Simulation summary

We ran GGA-PBEsol on paramontroseite VO2 in Pnma (+2% biaxial strain in the (001) plane) (remark: without LO-TO splitting) and found that its highest Γ-point phonon frequency is 635 cm⁻¹. Measurements on unstrained VO2 (low-temperature phase, P21/c) find a highest zone-centre phonon of 710 cm⁻¹ (infrared-active, E perpendicular to a_m, infrared spectroscopy).
We ran r²SCAN on Mg4ZnS5 in R3m, rhombohedral and found that its lowest ω_opt(Γ) (< 0 if imaginary) is 47.39 cm⁻¹.
We ran HSE06 on TiCu4Al in Cmmm, orthorhombic and found that its DOS within ~0.2 eV of E_F is 0.233 states/eV per atom.
When K3Ga3S3Te2Se in P31m, trigonal is calculated with HSE06+D3(BJ), the DOS within ~0.4 eV of E_F is 0.607 states/eV per atom.
We ran GGA-PBEsol on Co3ZnAl2 in P4/mmm, tetragonal and found that its volume per atom is 11 Å³ per atom.
We ran r²SCAN on Ti4Al3 in P6/mmm, hexagonal and found that its volume per atom is 16 Å³ per atom.
When Ag2In2SeSTe2 in C2, monoclinic is calculated with MS-PBEl, the volume per atom is 30 Å³ per atom.
We ran LAK on Sr2CdP2 in Cmc21, orthorhombic (remark: doubtful: it includes the strain energy of another functional's geometry) and found that its enthalpy of formation is -1.0 eV/atom.
When Li2SnF6 in P-31m is calculated with RS-DDH, the computed direct band gap is 10.46 eV.
When TlGaSSe in P63mc, hexagonal is calculated with r²SCAN+D3(BJ), the harmonic mean of the directional hole effective masses is 0.672 m0.
We ran EAM (force field) on PtAl6 in C2/m and found that its volume per atom is 16 Å³ per atom.
We ran LDA on cadmium bromide (CdBr2) in P3m1, trigonal and found that its computed band gap is 2.5 eV. In the lab, CdBr2 (R-3m) shows a band gap of 4.5 eV.
We ran M11 on LiNbOsSi in F-43m and found that its computed band gap is 5.1 eV.
When Sr2Ru4Ge2AsP in Amm2, orthorhombic (biaxial ε_∥ = -1%, (100) plane) is calculated with MACE-MPA-0 (machine-learned potential), the lowest ω_opt(Γ) (< 0 if imaginary) is 87.76 cm⁻¹.
When InGaAl2N4 in R3m, rhombohedral is calculated with GGA-PBEsol (remark: without LO-TO splitting), the highest Γ-point phonon frequency is 766 cm⁻¹.
When Y2AgSn in P4/mmm is calculated with GGA-PBEsol, the enthalpy of formation is -0.6 eV/atom.
We ran PET-OMAD-S (machine-learned potential) on ScRhTe in F-43m and found that its volume per atom is 20 Å³ per atom.
We ran PET-OMat-S (machine-learned potential) on calcium pyrophosphate (Ca2P2O7) in C2/m, monoclinic and found that its volume per atom is 13 Å³ per atom. Experiment gives Ca2P2O7 (P41) a volume of 12.27 Å³/atom (diffraction).
We ran r²SCAN+SOC on Hf6ScInN2 in Amm2, orthorhombic (remark: doubtful: it includes the strain energy of another functional's geometry) and found that its mixing energy relative to Hf3InN and Hf3ScN in the Cmcm structure is 24.82 meV/atom.
When cubic barium fluoride in Fm-3m, cubic (biaxial ε_∥ = -0.8%, (110) plane) is calculated with r²SCAN, the energy relative to the unstrained structure is 1.115 meV/atom and the mean in-plane stress σ_∥ (positive = tensile) is -0.818 GPa.
When MgHfN2 in R-3m is calculated with HSE06, the lowest ω_opt(Γ) (< 0 if imaginary) is 160.9 cm⁻¹.
When KN3 in R-3m is calculated with r²SCAN+D4, the harmonic mean of the directional hole effective masses is 2.274 m0.
When 2H-molybdenum ditelluride in P63/mmc, hexagonal (uniaxial strain ε = -1% along [0001]) is calculated with LDA, the computed direct band gap is 0.972 eV. When unstrained MoTe2 (P63/mmc) is measured, the smallest direct gap is 1.03 eV (room-temperature photoluminescence).
We ran mTASK on RuTeSe in Pmn21, orthorhombic and found that its computed direct band gap is 1.424 eV.
We ran GGA-PBEsol on Li4CuNBrCl in Imm2 (+1% biaxial strain in the (010) plane, other dimensions held) and found that its energy relative to the unstrained structure is 1.279 meV/atom and its mean in-plane stress σ_∥ (positive = tensile) is 1.244 GPa.
We ran HSE06 on PtNiAl2 in I-4m2 (remark: doubtful: it includes the strain energy of another functional's geometry) and found that its relative energy vs. the Fm-3m polymorph is 47.24 meV/atom.
When Ag2HgGeSSe3 in Cm, monoclinic is calculated with LDA (remark: without LO-TO splitting), the highest Γ-point phonon frequency is 343 cm⁻¹.
When SnPbBe2SeTe3 in Pm is calculated with BEEF-vdW, the volume per atom is 29 Å³ per atom.
We ran rVV10 on W3MoS4O4 in Pm (-1% uniaxial strain along [100]) and found that its lowest ω_opt(Γ) (< 0 if imaginary) is 17.85 cm⁻¹.
When CuAu-ordered copper indium sulfide ((110) in-plane biaxial strain of +3%, no out-of-plane cell relaxation) is calculated with HSE06 (remark: without LO-TO splitting), the highest Γ-point phonon frequency is 284 cm⁻¹. Measurements on unstrained CuInS2 (I-42d) find a highest zone-centre phonon of 328 cm⁻¹ (infrared spectroscopy).
We ran r²SCAN on aluminum tetraoxycarbide (Al4CO4) in Cmc21, orthorhombic (biaxial ε_∥ = -0.5%, (001) plane) and found that its volume per atom is 12 Å³ per atom. Experiment gives unstrained Al4CO4 (Cmc21) a volume of 12.46 Å³/atom (diffraction).
When GeSi2 in P-3m1, trigonal (pressure: 1.5 GPa) is calculated with SCAN, the computed band gap is 0.7 eV.